Ba5CaSi2O10 in C2 was studied in G0W0@r2SCAN, where its minimum direct band gap E_g (G0W0 on r2SCAN) equals 5.78 eV and its ΔE_g (direct minus fundamental, G0W0 from r²SCAN) equals 0.01 eV. Mg2AsI in R-3m was studied in G0W0@r2SCAN, where its minimum direct band gap E_g (G0W0 on r2SCAN) equals 2.53 eV and its ΔE_g (direct minus fundamental, G0W0 from r²SCAN) equals 0.72 eV. Na5VO4(SO4) in P21 (start: r²SCAN) was studied in G0W0@r2SCAN, where its minimum direct band gap E_g (G0W0 on r2SCAN) equals 7.59 eV and its ΔE_g (direct minus fundamental, G0W0 from r²SCAN) equals 0.10 eV. double perovskite Cs2NaYBr6 was studied in G0W0@r2SCAN, where its minimum direct band gap E_g (G0W0 on r2SCAN) equals 7.19 eV and its ΔE_g (direct minus fundamental, G0W0 from r²SCAN) equals 0.00 eV. KYGeS4 in P21 was studied in G0W0@r2SCAN, where its minimum direct band gap E_g (G0W0 on r2SCAN) equals 4.28 eV and its ΔE_g (direct minus fundamental, G0W0 from r²SCAN) equals 0.10 eV. In experiments on it, the band gap is 3.15 eV. Within G0W0@r2SCAN, SnS (tin sulfide) in P63mc is found to have a minimum direct band gap E_g (G0W0 on r2SCAN) of 3.29 eV and a ΔE_g (direct minus fundamental, G0W0 from r²SCAN) of 0.42 eV. As measured, SnS (orthorhombic, Pnma) has a smallest direct gap of 1.3 eV. CsNa5As2 (cesium sodium arsenide) in P3m1 (start: r²SCAN) was studied in G0W0@r2SCAN, where its minimum direct band gap E_g (G0W0 on r2SCAN) equals 0.62 eV and its ΔE_g (direct minus fundamental, G0W0 from r²SCAN) equals 0.01 eV. Within G0W0@r2SCAN, cinnabar HgTe in P3121 (start: r²SCAN) is found to have a minimum direct band gap E_g (G0W0 on r2SCAN) of 1.21 eV and a ΔE_g (direct minus fundamental, G0W0 from r²SCAN) of 0.23 eV. Measurements on HgTe (zincblende, F-43m) find a band gap of 0.0 eV (298 K, zero-gap, direct). SrCdO2 (strontium cadmium oxide) in R-3m was studied in G0W0@r2SCAN, where its minimum direct band gap E_g (G0W0 on r2SCAN) equals 3.84 eV and its ΔE_g (direct minus fundamental, G0W0 from r²SCAN) equals 0.43 eV. Within G0W0@r2SCAN, Ruddlesden-Popper Sr2ZrO4 in I4/mmm is found to have a minimum direct band gap E_g (G0W0 on r2SCAN) of 5.68 eV and a ΔE_g (direct minus fundamental, G0W0 from r²SCAN) of 0.28 eV. Within G0W0@r2SCAN, LaAsTe in Pnma (start: r²SCAN) is found to have a minimum direct band gap E_g (G0W0 on r2SCAN) of 0.46 eV and a ΔE_g (direct minus fundamental, G0W0 from r²SCAN) of 0.02 eV. Within G0W0@r2SCAN, BaBeF4 (barium beryllium fluoride) in I41/a (start: r²SCAN) is found to have a minimum direct band gap E_g (G0W0 on r2SCAN) of 12.04 eV and a ΔE_g (direct minus fundamental, G0W0 from r²SCAN) of 0.10 eV. Within G0W0@r2SCAN, ZnS2O7 in P21/c (start: r²SCAN) is found to have a minimum direct band gap E_g (G0W0 on r2SCAN) of 8.78 eV and a ΔE_g (direct minus fundamental, G0W0 from r²SCAN) of 0.00 eV. Within G0W0@r2SCAN, AlSi2O5(OH) in P-1 (start: r²SCAN) is found to have a minimum direct band gap E_g (G0W0 on r2SCAN) of 9.58 eV and a ΔE_g (direct minus fundamental, G0W0 from r²SCAN) of 0.16 eV. Within G0W0@r2SCAN, Lu(OH)Br2 in P-1 (start: r²SCAN) is found to have a minimum direct band gap E_g (G0W0 on r2SCAN) of 7.23 eV and a ΔE_g (direct minus fundamental, G0W0 from r²SCAN) of 0.00 eV. Ba2ScAlTe5 (barium scandium aluminum telluride) in Cmc21 (start: r²SCAN) was studied in G0W0@r2SCAN, where its minimum direct band gap E_g (G0W0 on r2SCAN) equals 2.37 eV and its ΔE_g (direct minus fundamental, G0W0 from r²SCAN) equals 0.15 eV.